Within DD-RSH-CAM, SnTa₂O₆ (space group C2/c) is found to have a calculated minimum direct band gap of 3.617 eV.
LiPtLa₂ (space group Pmc2₁) was studied in r2SCAN, where its atomic volume equals 26.6 A^3/atom.
Cu3BiSe4 (space group C2/m) was studied in r2SCAN, where its atomic volume equals 20.5 A^3/atom.
MoVSi₃C₅ (space group P3m1) was studied in PET-MAD-S 1.6 (machine-learned potential), where its frequency of the lowest Γ-point optical mode (negative values denote imaginary frequencies) equals 92.98 1/cm.
Within r2SCAN, Cu₂PtPdO₄ (space group P2/m) (-2% uniaxial strain along [001]) is found to have a density of states within about 0.2 eV of the Fermi energy of 0.696 states/eV per atom and a uniaxial stress (tension positive) of -4.213 GPa.
Within r2SCAN, WY₂ (space group I4/mmm) (at 2 GPa) (remark: without LO-TO splitting) is found to have a maximum zone-center phonon frequency (no LO-TO splitting) of 183 1/cm.
Cu₂PdCo₅ (space group R3m) was studied in SevenNet-l3i5 (machine-learned potential), where its atomic volume equals 11.8 A^3/atom.
YLuSn (space group P4/nmm) was studied in PET-OMAD-S (machine-learned potential), where its VRH shear modulus G equals 30.59 GPa, its aggregate Young's modulus Y (VRH) equals 78.39 GPa, its elastic tensor component C11 equals 84.26 GPa, its elastic tensor component C12 equals 55.28 GPa, its elastic tensor component C13 equals 31.97 GPa and its elastic tensor component C33 equals 133.2 GPa.
Within LDA, V₂MgO₂F₈ (space group C2/m) (+1% biaxial strain in the (001) plane) is found to have a calculated E_gap of 3.40 eV.
Ni₃Pt₄Cr (space group I4/mmm) (-3.6% uniaxial strain along [001], other dimensions held) was studied in HSE06, where its density of states within about 0.2 eV of the Fermi energy equals 0.379 states/eV per atom, its DOS spin polarization near E_F equals -42.93 % and its largest on-site spin moment equals 2.952 μ_B.
Within MACE-MPA-0 (machine-learned potential), Mn₂C (space group Pnnm) (+1.6% uniaxial strain along [010]) is found to have an atomic volume of 9.4 A^3/atom.
monoclinic gallium sesquisulfide (space group Cc) (+2.4% biaxial strain in the (001) plane) was studied in HSE06, where its atomic volume equals 23.0 A^3/atom. Measurements on unstrained Ga2S3 (Cc) find a volume of 21.34 Å³/atom (294 K, diffraction).
Within WC, Zn₃HgS₃Se (space group P3m1) is found to have an enthalpy of formation of -0.62 eV/atom.
TiCdTeO₆ (space group P-31c) was studied in PBEsol, where its enthalpy of formation equals -1.82 eV/atom.
Ga₄N₂PAs (space group P3m1) (P3m1 order with 40% unlike pairs) was studied in revTPSS, where its calculated E_gap equals 0.00 eV.
Within rMS-RPBEl, Al₃Ni₂ (space group I4/mmm) is found to have an atomic volume of 12.8 A^3/atom.
Zn₂Mn₂HgSTe₄ (space group P1) was studied in SevenNet-0 (machine-learned potential), where its bulk modulus K equals 43 GPa.
Within PET-OMat-S (machine-learned potential), AgCu₂Zn (space group P4/mmm) is found to have a bulk modulus K of 115 GPa.
Within HISS, C₇Cl₅N (space group Pc) is found to have a calculated minimum direct band gap of 4.391 eV.
CuPt₁₂Re₃ (space group P4/mmm) (+1.5% shear strain between [001] and [100]) was studied in PBEsol+SOC, where its density of states within about 0.4 eV of the Fermi energy equals 1.096 states/eV per atom.
Within PBEsol, Sb₃Te₂S₂ (space group C2/m) is found to have a density of states within about 0.2 eV of the Fermi energy of 0.434 states/eV per atom.
Within PBEsol, Pd₂ScCaAs₂ (space group P-3m1) (on the lattice of CaLaPd2As2) is found to have an average nearest-neighbor distance of 2.703 Å and a ⟨d⟩ from the Sc site to its 12 NNs of 3.048 Å.
Within HSEsol, Ta2TiNb12 (space group I4/m) (-2.25% uniaxial strain along [001], other dimensions held) is found to have a density of states within about 0.4 eV of the Fermi energy of 1.171 states/eV per atom.
AlSr2NbO6 (space group I4/mmm) (P4/mmm order with 100% unlike pairs) was studied in PBEsol, where its enthalpy of formation equals -3.15 eV/atom.
Within LDA, BiScPb₂O₆ (space group Fm-3m) is found to have an atomic volume of 13.6 A^3/atom.
Within CHGNet 0.3.0 (machine-learned potential), Mn4Ni5 (space group I4/mmm) (+3% biaxial strain in the (001) plane) (remark: not the ground state) is found to have an energy difference ΔE with respect to the unstrained lattice of 5.727 meV atom⁻¹ and a mean biaxial stress (tension positive) of 2.446 GPa.
Within PBEsol, Cu₂GeP₂ (space group I-42d) is found to have an atomic volume of 16.1 A^3/atom.
Be₂Hg₃S₅ (space group R3m) (-3% uniaxial strain along [0001], other dimensions held) was studied in r2SCAN, where its reciprocal of the direction-averaged inverse hole effective mass equals 0.321 m_e, its energy difference ΔE with respect to the unstrained lattice equals 10.09 meV atom⁻¹ and its uniaxial stress (tension positive) equals -5.135 GPa.
Within rev-vdW-DF2, orthorhombic mercury oxide is found to have an atomic volume of 16.7 A^3/atom. In the lab, HgO (Pnma) shows a volume of 16.07 Å³/atom (diffraction).
Within WC, Al₅Ni₂Mn (space group I4/mmm) is found to have a net spin moment of 0.28 μB/atom.
Within r2SCAN, monoclinic silver(I) carbonate (+1.5% uniaxial strain along [100]) is found to have an energy difference ΔE with respect to the unstrained lattice of 0.157 meV atom⁻¹ and a uniaxial stress (tension positive) of 0.496 GPa.
Within OFR2, Mn₈ReW₃ (space group P3m1) is found to have a calculated E_gap of 0.00 eV.